Calculated properties

Crystal, Space group, Case, Theory, Remark, Result, experiment
HfTi₂C₂N, P3m1, -, DFT (r2SCAN), -, volume 11 A^3/atom, -
NaTl2AlF6, Fm-3m, -, DFT-PBEsol, -, c44 20.41 GPa; Poisson's ratio from the Hill-averaged bulk and shear moduli 0.322; polycrystalline longitudinal elastic wave velocity vl 3.462 km s⁻¹; S-wave velocity of the polycrystalline material 1.775 km s⁻¹; θD from the mean sound velocity 244.0 K, -
RbIF₆, R3̄m, -, PET-MAD-S 1.6 (machine-learned potential), without LO-TO splitting, highest-frequency Γ mode without LO–TO splitting 576 cm⁻¹, -
NiGe₂, Fm3̄m, with the lattice vectors of NiSi₂, DFT-PBEsol, -, density of states within about 0.2 eV of the Fermi energy 0.310 states/eV per atom; Fermi-surface average of vF 8.042 10⁵ m/s; largest local magnetic moment (spin contribution) 0.000 μB; intraband plasma frequency ωp (isotropic average) 6.774 eV; orientation-averaged ρλ product 10.00 10⁻¹⁶ Ω m², -
HfNiCuAl, F4̄3m, -, mBEEF, -, formation enthalpy -0.6 eV/atom, -
ordered Sn₀.₂₅Si₀.₇₅, Pmn2₁, -, ωB97X, -, theoretical bandgap 4.9 eV, -
Ga₂AlBN₄, P3m1, -, hybrid DFT (HSE06), -, average electron effective mass 0.32 m0, -
Ag2Se, Pnma, -, DFT (r2SCAN), doubtful: the gap is so narrow that the bands may be crossed or inverted, theoretical minimum direct band gap 0.119 eV, Ag2Se (P212121): band gap 0.2 eV (polycrystal)
K3ClBr2, P-3m1, at 2 GPa, DFT (r2SCAN), without LO-TO splitting, highest-frequency Γ mode without LO–TO splitting 190 cm⁻¹, -
BaZrS₃, Cmmm, -, DSH, -, theoretical minimum direct band gap 1.688 eV, "BaZrS3 (Pnma): band gap 1.92 eV (single crystal, 295 K, band-to-band photoluminescence)"
CsAgSeF₆, P312, with the lattice vectors of CsKSeF₆, DFT-PBEsol, -, theoretical minimum direct band gap 3.989 eV, -
SrCu₄As₂, R3̄m, -, rev-vdW-DF2, -, volume 17 A^3/atom, volume 17.08 Å³/atom (diffraction)
InGaAl₂Sb₄, Cm, -, r2SCAN+D3(BJ), -, harmonic mean of the directional hole effective masses 0.137 m0, -
InAl₃B₂As₆, P3m1, -, DFT-PBEsol, -, formation enthalpy 0.0 eV/atom, -
Cs₂K₂OAt₂, I4/mmm, -, hybrid DFT (HSE06), -, formation enthalpy -1.5 eV/atom, -
LuGeS, P4/nmm, -, DFT-PBEsol, -, resistivity–mean free path product in the basal plane 10.66 10⁻¹⁶ Ω m²; product of resistivity and electron mean free path along the c direction 105.2 10⁻¹⁶ Ω m²; Poisson's ratio from the Hill-averaged bulk and shear moduli 0.239; polycrystalline longitudinal elastic wave velocity vl 4.553 km s⁻¹; S-wave velocity of the polycrystalline material 2.667 km s⁻¹; θD from the mean sound velocity 329.5 K, -
LaNdIn₂O₂, Imma, -, SevenNet-0 (machine-learned potential), -, volume 23 A^3/atom, -
YHfRuAg, P4mm, -, DFT (r2SCAN), -, "density of states within about 0.2 eV of the Fermi energy 0.639 states/eV per atom; Fermi-surface average of vF 4.224 10⁵ m/s; intraband plasma frequency ωp (isotropic average) 4.446 eV; ħω_p,ab 4.399 eV; ħω_p,c 4.541 eV; orientation-averaged ρλ product 12.41 10⁻¹⁶ Ω m²", -
rhombohedral LaAlO3, R-3c, -1.2% uniaxial strain along [1-100], DFT (r2SCAN), -, mean strain normal to the load axis 0.352 %, -
MgRh₂B₂, I4/mmm, with the lattice vectors of MgCo₂B₂, r2SCAN+rVV10, -, theoretical bandgap 0.0 eV, -
ZnTe, P4₂/mnm, -, DFT-PBEsol, -, static εr 11, ZnTe (F-43m): static permittivity 9.7
Mo₃Rh₂Co, P6̄m2, -, DFT-PBEsol, -, volume 14 A^3/atom, -
VW, Fd3̄m, biaxially strained by +1.5% in the (111) plane, optB88-vdW, -, density of states within about 0.2 eV of the Fermi energy 0.874 states/eV per atom; Fermi-surface average of vF 5.261 10⁵ m/s, -
Rh₅Co, P4/mmm, P = 1.5 GPa, DFT (LDA), -, theoretical bandgap 0.0 eV, -